{"formula": "K₂Ca₃Cu₂O₄(CO₃)₂", "sg": "Cmce", "xc": "r²SCAN", "maximum atomic magnetic moment μ_max [Bohr magnetons]": 0.48, "saturation magnetisation μ_0M_s [T]": 0.00, "ferromagnetic stabilization energy relative to the lowest competing magnetic order [meV per magnetic atom]": -53}
{"formula": "AgTaCl7", "sg": "P-1", "xc": "r2SCAN+rVV10", "maximum atomic magnetic moment μ_max [Bohr magnetons]": 0.38, "saturation magnetisation μ_0M_s [T]": 0.00, "ferromagnetic stabilization energy relative to the lowest competing magnetic order [meV per magnetic atom]": -2}
{"formula": "KCl₃", "sg": "R3̄m", "xc": "r²SCAN", "atomic volume [Å³/atom]": 27}
{"formula": "Lu2Se3", "sg": "Fddd", "xc": "HSE", "calculated Eg [eV]": 2.1}
{"formula": "Li₅C₃S₂", "sg": "P3̄m1", "xc": "GGA-PBE", "bulk modulus K [GPa]": 33}
{"formula": "NbICl3", "sg": "Imm2", "xc": "G₀W₀@r2SCAN", "calculated smallest vertical QP gap minus fundamental QP gap (G₀W₀ without e–h interaction) [eV]": 0.00}
{"formula": "SrBr₂", "sg": "I4₁/amd", "xc": "r²SCAN", "D_calc [g/cm^3]": 3.20, "energy relative to competing phases [meV atom⁻¹]": 50, "cohesive energy (E_coh) [eV atom⁻¹]": 3.86, "experiment": "SrBr2 (P4/n): density = 4.22 g/cm³ (288 to 298 K), cohesive energy = 3.83 eV per atom (heats of formation)"}
{"formula": "I", "sg": "Cmcm", "xc": "HSE", "calculated Eg [eV]": 1.6, "experiment": "I (Cmce): band gap = 1.3 eV"}
{"formula": "Mn₃AlC", "sg": "Pm3̄m", "case": "spin-restricted", "xc": "r²SCAN", "enthalpy of formation [eV atom⁻¹]": 0.2}
{"formula": "Na₃FeN₂", "sg": "P4₂/mnm", "xc": "r²SCAN", "calculated Eg [eV]": 1.2}
{"formula": "LuPdPb", "sg": "P-62m", "xc": "r²SCAN", "elastic shear modulus [GPa]": 43, "Young's modulus [GPa]": 112}
{"formula": "Sc₅SbS₅Cl₈", "sg": "Pm", "xc": "r2SCAN+rVV10", "D_calc [g/cm^3]": 2.49, "energy relative to competing phases [meV atom⁻¹]": 82, "cohesive energy (E_coh) [eV atom⁻¹]": 4.67}
{"formula": "IrTeBr", "sg": "Pmmn", "xc": "HSE", "calculated Eg [eV]": 0.2}
{"formula": "layered perovskite Rb₂La₂Ti₃O₁₀", "xc": "r2SCAN+rVV10", "atomic volume [Å³/atom]": 13}
{"formula": "Li₃BO₃", "sg": "Cc", "xc": "HSE", "calculated smallest direct gap [eV]": 7.40}
{"formula": "HoAu", "sg": "Cmcm", "xc": "GGA-PBE", "remark": "4f moments left out", "magnetization M [Bohr magnetons per atom]": 0.0}
{"formula": "K₃P", "sg": "P6₃/mmc", "xc": "r²SCAN", "enthalpy of formation [eV atom⁻¹]": -0.4}
{"formula": "CuCo₂InTe₄", "sg": "I4̄2m", "xc": "HSE", "calculated smallest direct gap [eV]": 2.07}
{"formula": "BaTeO₂", "sg": "C2/m", "xc": "HSEsol", "atomic volume [Å³/atom]": 23}
{"formula": "PbCrO3", "sg": "Pnma", "xc": "r2SCAN+U", "atomic volume [Å³/atom]": 12}
{"formula": "Ti₄RuSi₃", "sg": "I4/mcm", "xc": "r²SCAN", "D_calc [g/cm^3]": 5.33, "cohesive energy (E_coh) [eV atom⁻¹]": 5.74, "total DOS at the Fermi energy [per eV per atom]": 0.27}
{"formula": "SrBeGeO₄", "sg": "P6₃", "xc": "HSE", "magnetization M [Bohr magnetons per atom]": 0.0}
{"formula": "MnTeO₃", "sg": "Pnma", "xc": "r2SCAN+U", "D_calc [g/cm^3]": 5.83, "energy relative to competing phases [meV atom⁻¹]": 38}
{"formula": "K₂NaPdF₆", "sg": "I4/mmm", "case": "bands: r2scan", "xc": "constrained RPA (on r2SCAN's bands without spin)", "U_cRPA (frontier d bands) [eV]": 5.6, "intra-atomic exchange parameter J_cRPA for the frontier d states [eV]": 0.39, "U_cRPA/W for the frontier d states": 5.18, "ion-to-ion electron-transfer cost over the orbitals' spread due to hopping": 16.20}
{"formula": "cubic perovskite KNiF₃", "xc": "r²SCAN", "D_calc [g/cm^3]": 3.99, "energy relative to competing phases [meV atom⁻¹]": -24, "cohesive energy (E_coh) [eV atom⁻¹]": 4.27, "experiment": "density = 3.986 g/cm³ (cubic perovskite, 298 K, X-ray density)"}
{"formula": "Li₃CuSiO₄", "sg": "Fmm2", "xc": "r²SCAN", "atomic volume [Å³/atom]": 9}
{"formula": "LuPt₂Si₂", "sg": "C2/m", "xc": "r²SCAN", "calculated Eg [eV]": 0.0}
{"formula": "Li₁₃Sn₅", "sg": "P3̄m1", "xc": "r²SCAN", "atomic volume [Å³/atom]": 18, "experiment": "volume = 18.20 Å³/atom (diffraction)"}
{"formula": "1T-MnO2", "sg": "P-3m1", "xc": "r2SCAN+rVV10", "atomic volume [Å³/atom]": 10, "experiment": "MnO2 (P42/mnm): volume = 9.26 Å³/atom (diffraction)"}
{"formula": "Gd2S3-type Sc₂O₃", "xc": "GGA-PBE", "calculated Eg [eV]": 2.0, "experiment": "Sc2O3 (Ia-3): band gap = 5.7 eV"}
{"formula": "RbAlH₄", "sg": "I4₁/amd", "xc": "r²SCAN", "atomic volume [Å³/atom]": 17}
{"formula": "PaCo₃B₂", "sg": "P6/mmm", "xc": "r²SCAN", "magnetization M [Bohr magnetons per atom]": 0.1}